DFT results

Ir5RuMoW [Pmm2]
functional: DFT-PBEsol
formation enthalpy: -0.27 eV/atom

InAg2CuLa4 [R-3m]
functional: SOGGA
average DOS within approximately ±0.2 eV of the Fermi level: 1.002 states/eV per atom

V4Al [Fmmm]
functional: PET-OMat-S (machine-learned potential)
Hill-averaged shear modulus GH: 32.16 GPa
E_VRH: 90.24 GPa
Voigt-Reuss-Hill Poisson ratio ν_VRH: 0.403
polycrystalline P-wave velocity: 5.979 km/s
transverse sound velocity vt of the polycrystalline aggregate: 2.410 km/s
θD from the mean sound velocity: 338.4 K

CH6F6N3P [R-3m]
functional: MS-B86bl
calculated band-gap energy: 6.31 eV

Li4UO5 [I4/m], +0.75% biaxial strain in the (001) plane
functional: DFT-PBEsol
softest optical mode frequency at q = 0 (negative if unstable): 171.0 cm-1
relative permittivity εr (electronic contribution, averaged over directions): 4.295
directionally averaged long-wavelength refractive index: 2.072
linear birefringence (e-ray index minus o-ray index): 0.075

RuYPO [P4/nmm], +0.5% biaxial strain in the (001) plane
functional: r2SCAN+SOC
average DOS within approximately ±0.2 eV of the Fermi level: 0.276 states/eV per atom

Nd2MnReGe2 [P-4m2]
functional: PET-OMat-S (machine-learned potential)
formation enthalpy: -0.42 eV/atom

ordered W0.75Mo0.25O3 [I4mm], +2.4% uniaxial strain along [100], other dimensions held
functional: DFT (r2SCAN)
median photon energy of the optical transitions: 4.604 eV
strain energy per atom: 12.41 meV atom⁻¹
uniaxial stress σ (positive in tension): 11.90 GPa

Sr3C [Cmme]
functional: DFT-PBEsol
mean atomic volume: 34.5 Å³/atom

Ge3SnSeTe3 [R3m]
functional: DFT (r2SCAN)
formation enthalpy: -0.12 eV/atom

Li4RhAg3 [R-3m]
functional: PET-MAD-S 1.6 (machine-learned potential)
formation enthalpy: -0.14 eV/atom

In2PbTe4 [I422]
functional: PET-OMat-S (machine-learned potential)
remark: without LO-TO splitting
maximum zone-center phonon frequency (no LO-TO splitting): 181 cm-1

CuSc3O [Cmcm], +2% uniaxial strain along [100], other dimensions held
functional: WC
average DOS within approximately ±0.2 eV of the Fermi level: 0.896 states/eV per atom

full-Heusler SnCo2Mn, +2% uniaxial strain along [110]
functional: DFT-PBEsol
density: 9.347 g/cc
mean nearest-neighbour distance: 2.544 Å
shortest Mn–neighbor distance in the first coordination shell: 2.542 Å
longest Mn–X distance (X = first-shell neighbor): 2.583 Å
average transverse strain: -0.564 %

In3Y4Fe2 [P2/m]
functional: MACE-MPA-0 (machine-learned potential)
mean atomic volume: 23.8 Å³/atom

HfSc5N5 [C2/m]
functional: MACE-MPA-0 (machine-learned potential)
mean atomic volume: 12.6 Å³/atom

Mo5NbW4 [P4/mmm]
functional: PET-OMat-S (machine-learned potential)
mean atomic volume: 16.2 Å³/atom

Al6Ag5 [Immm]
functional: hybrid DFT (HSE06)
remark: doubtful: it includes the strain energy of another functional's geometry
formation enthalpy: 0.05 eV/atom

AlAgPdHf [F-43m]
functional: optB86b-vdW
calculated band-gap energy: 0.00 eV

TaCu3Se4 [I-42m]
functional: BLYP
remark: doubtful: it includes the strain energy of another functional's geometry
formation enthalpy: -0.42 eV/atom

CsPH [C2/m]
functional: DFT-PBEsol
mean atomic volume: 25.6 Å³/atom

C6H2B2Cl2O4 [P-1]
functional: vdW-DF2
calculated band-gap energy: 3.51 eV

RuAgCu2 [P2/m]
functional: hybrid DFT (HSE06)
calculated band-gap energy: 0.00 eV

Cr2Se3 [P-31c]
functional: DFT-PBEsol
average DOS within approximately ±0.4 eV of the Fermi level: 0.365 states/eV per atom
spin polarization near the Fermi level: 71.24 %
maximum local spin moment: 2.990 μ_B
expt.: Cr2Se3 (R-3): ordered moment 2.6 μB (for Cr, 6.5 K, quoted from the magnetic structure study of Adachi et al.)